{"compound": "monoclinic BaSrCa4P4", "space_group": "C2/m", "method": "DFT (PBEsol)", "volume [Å³/atom]": 28.7}
{"compound": "tetragonal SiSe2", "space_group": "I4/mcm", "method": "PBEsol+D3(BJ)", "remark": "doubtful: it relaxed to a cell whose proportions differ from the given one's by over 8%", "volume [Å³/atom]": 27.0, "experiment": "SiSe2 (Ibam): volume = 28.25 Å³/atom (diffraction)"}
{"compound": "FeAl", "space_group": "Pnma", "method": "DFT (r2SCAN)", "remark": "doubtful", "volume [Å³/atom]": 12.8, "experiment": "FeAl (Pm-3m): volume = 12.32 Å³/atom (diffraction)"}
{"compound": "monoclinic BaV3O8", "space_group": "P21/m", "method": "DFT (PBEsol)", "volume [Å³/atom]": 13.3}
{"compound": "tetragonal Co3NiCu2", "space_group": "P4mm", "system": "-0.5% biaxial strain parallel to (001)", "method": "DFT (PBEsol)", "volume [Å³/atom]": 10.7}
{"compound": "orthorhombic Pb2GeHgTe4", "space_group": "Cmmm", "method": "DFT (PBEsol)", "volume [Å³/atom]": 30.1}
{"compound": "In5AlP5Sb", "space_group": "Pmm2", "method": "MACE-MPA-0 (machine-learned potential)", "volume [Å³/atom]": 26.9}
{"compound": "Pb2SnO4", "space_group": "I4/mmm", "system": "at 12 GPa", "method": "DFT (r2SCAN)", "volume [Å³/atom]": 14.1}
{"compound": "tetragonal Fe3Co4", "space_group": "I4/mmm", "method": "MEAM (force field)", "volume [Å³/atom]": 11.6}
{"compound": "PdAl2", "space_group": "Fm-3m", "system": "-1.5% biaxial strain in the (110) plane", "method": "DFT (PBEsol)", "volume [Å³/atom]": 16.8}
{"compound": "orthorhombic CsAuMnTe2", "space_group": "Cmme", "system": "parallel spins", "method": "LDA+U", "volume [Å³/atom]": 32.2}
{"compound": "orthorhombic URe2", "method": "PET-OMat-S (machine-learned potential)", "volume [Å³/atom]": 18.2, "experiment": "volume = 18.12 Å³/atom (diffraction)"}
{"compound": "Hf2ZrVN4", "space_group": "Pmmm", "system": "at 3 GPa", "method": "hybrid DFT (HSE06)", "volume [Å³/atom]": 11.1}
{"compound": "trigonal CuGaP2Se6", "space_group": "P-31c", "method": "HSE06+D3", "volume [Å³/atom]": 22.8}
{"compound": "SrSn2Te3", "space_group": "P-3m1", "method": "r2SCAN+rVV10", "volume [Å³/atom]": 33.8}
{"compound": "monoclinic TaPdTe4", "space_group": "Cm", "method": "rev-vdW-DF2", "volume [Å³/atom]": 26.1}